Computed values

compound	symmetry	method	remark	calculated energy gap [eV]	observed
ZnGa2GeN4	Pmn21	HSE06	-	3.27	ZnGa2GeN4 (alloy, P63mc): band gap 3.02 eV
Tl3PO4	P63	HSE06	-	3.24	-
ordered Mg0.2Hg0.8Te	No. 82	r²SCAN+rVV10	-	0.24	-
ordered Sr0.5Ca0.5P	No. 189	HSE06	-	1.14	-
anti-Ruddlesden–Popper As2Ba4O	-	HSE06	-	1.26	-
InSn2Sb	I-42d	r²SCAN+rVV10	-	0.00	-
Sc2Mo intermetallic	No. 129	PBEsol	-	0.00	-
Ca4Ta2O9	P-3c1	HSE06	-	6.31	-
titanium niobium carbide Ti3NbC4	No. 166	r²SCAN+rVV10	-	0.00	-
Co2Ge3O8	No. 31	HSE06	-	3.57	-
AsInSe	No. 2	HSE06	-	0.34	-
molybdenum phosphide Mo3P	No. 121	r2SCAN	-	0.00	band gap 0 eV (a metal, no gap)
MgAgAs-type ErPdSb	-	HSE06	4f levels left out	0.43	band gap 0.28 eV (polycrystal, Arrhenius slope of high-temperature resistivity)
silver cadmium indium sulfide AgCdInS3	No. 8	DD-r²SCANH with spin-orbit coupling	-	1.55	-
titanium molybdenum nitride Ti3MoN4	No. 221	HSE06	-	0.00	-
calcium tantalum oxide CaTa2O6	No. 62	r2SCAN	-	4.09	CaTa2O6 (phase not stated): band gap 4.0 eV